DFT results

When Na6H4IBr in C2/m is calculated with DFT (PBEsol), the Debye temperature from elastic constants is 253.3 K. We ran HSE06 hybrid DFT on CsNa2RhCl6 in R-3 (under an applied pressure of 8 GPa) and found that its computed band-gap energy is 3.62 eV. We ran GAM on columbium in Fddd (remark: without LO-TO splitting) and found that its highest optical phonon frequency at Γ is 242 cm⁻¹. When LiNaMoO4 in I-4 is calculated with SevenNet-0 (machine-learned potential), the lowest optical-branch frequency at the BZ center (negative for an imaginary mode) is 123.5 cm⁻¹. We ran HSE06 hybrid DFT on Cs2NaAlBr3F3 in Fmm2 (remark: doubtful: it includes the strain energy of another functional's geometry) and found that its excess enthalpy over a mechanical mixture of Fm-3m Cs2NaAlF6 and Fm-3m Cs2NaAlBr6 is 16.21 meV atom⁻¹. We ran DFT-LDA on LaZnSi in P-6m2 ((0001) plane strained biaxially by +2%) (remark: without LO-TO splitting) and found that its highest optical phonon frequency at Γ is 303 cm⁻¹. We ran HISS on Ti3InSi2 in P4/mmm and found that its N(E) within ~0.2 eV of E_F is 0.332 states/eV per atom. When Tl2Ga2AlAs5 in R3m is calculated with DFT (PBEsol) (remark: without LO-TO splitting), the highest optical phonon frequency at Γ is 348 cm⁻¹. We ran r2SCAN meta-GGA on GeSiC2 in R3m and found that its bulk modulus K is 208 GPa. When HfNi6Ga in P4/mmm is calculated with HSE06 hybrid DFT, the formation enthalpy is -0.37 eV atom⁻¹. We ran HSE06 hybrid DFT on Hf2Mn3Ga in R-3m (+0.5% biaxial strain in the (0001) plane) and found that its computed band-gap energy is 0.00 eV. We ran DFT (PBEsol) on HfGeAs in P4/nmm and found that its cell volume per atom is 18.0 Å³ per atom. We ran r²SCAN+rVV10 on Cu2CdSiO3Se in Cm and found that its N(E) within ~0.2 eV of E_F is 0.132 states/eV per atom. We ran r²SCAN+D3(BJ)-ATM on HfCu2Al in P6_3/mmc (in the unit cell of TiCu2Al) and found that its N(E) within ~0.2 eV of E_F is 0.266 states/eV per atom. We ran GFN1-xTB (tight binding) on 4H-SiC in P63mc (-0.5% biaxial strain in the (10-10) plane) and found that its energy difference ΔE with respect to the unstrained lattice is 0.812 meV atom⁻¹ and its mean biaxial stress (tension positive) is -2.305 GPa. We ran HISS on MgCdSn2P4 in I-4 and found that its computed band-gap energy is 2.20 eV. We ran r²SCAN+rVV10+SOC on NaCdP in P63/mmc and found that its computed band-gap energy is 0.81 eV. When BaHSBr in P6_3mc (in the unit cell of BaHSI) is calculated with DFT (PBEsol), the static relative permittivity is 9.2. We ran DFT (PBEsol) on Mg3ZnO4 in Cmmm ((001) plane strained biaxially by +1%) (remark: without LO-TO splitting) and found that its highest optical phonon frequency at Γ is 546 cm⁻¹. When PdAl2 in P-62m is calculated with DFT (PBEsol), the N(E) within ~0.2 eV of E_F is 0.335 states/eV per atom and the energy per atom referenced to the Fm-3m structure is 7.59 meV atom⁻¹. We ran PET-OMAD-S (machine-learned potential) on V3MoRu2 in P4/mmm and found that its single-crystal elastic constant C44 is 86.71 GPa, its Hill-averaged Poisson ratio is 0.331, its polycrystalline P-wave velocity is 6.233 km/s, its polycrystalline transverse sound velocity is 3.131 km/s and its Debye temperature from elastic constants is 440.3 K. We ran r2SCAN meta-GGA on MoNb5N6 in P-6m2 and found that its formation enthalpy is -1.12 eV atom⁻¹. When LuVN2 in P6_3/mmc is calculated with PET-MAD-S 1.6 (machine-learned potential), the bulk modulus K is 227 GPa. When wurtz-stannite Cu2CdSiS4 is calculated with HSE06 hybrid DFT, the cell volume per atom is 19.5 Å³ per atom. When it is measured, the volume is 19.24 Å³/atom (diffraction). When SrCaNiGa in R3m is calculated with r2SCAN meta-GGA, the resistivity ρ at 300 K is 27.5 μΩ·cm. We ran DFT-LDA on La6SbAs2Te3 in C2/m (remark: doubtful: it includes the strain energy of another functional's geometry) and found that its formation enthalpy is -1.51 eV atom⁻¹. When Ni5Sn in Cmmm is calculated with HISS, the N(E) within ~0.4 eV of E_F is 0.635 states/eV per atom. We ran DFT (PBEsol) on YCu2In in Fm-3m (in the unit cell of HfCu2In) and found that its dimensionless electron–phonon coupling λ_el-ph is 0.236 and its electron mean free path at room temperature is 12.84 nm. When Mg2Hg2ZnS5 in R3m ((11-20) plane strained biaxially by -1.5%) is calculated with MACE-MPA-0 (machine-learned potential), the lowest optical-branch frequency at the BZ center (negative for an imaginary mode) is 21.33 cm⁻¹. When t-lanthanum orthovanadate is calculated with PET-OMat-S (machine-learned potential), the lowest optical-branch frequency at the BZ center (negative for an imaginary mode) is 102.6 cm⁻¹. We ran PET-OMat-S (machine-learned potential) on AuPdSb in F-43m and found that its cell volume per atom is 21.9 Å³ per atom. We ran PET-OMat-S (machine-learned potential) on Fe2CoPtNi2 in P4mm and found that its arithmetic mean of the Voigt and Reuss shear moduli is 69.13 GPa, its Young's modulus (Voigt–Reuss–Hill average) is 183.2 GPa, its single-crystal elastic constant C11 is 306.4 GPa, its single-crystal elastic constant C12 is 78.60 GPa, its single-crystal elastic constant C13 is 146.7 GPa and its single-crystal elastic constant C33 is 217.9 GPa.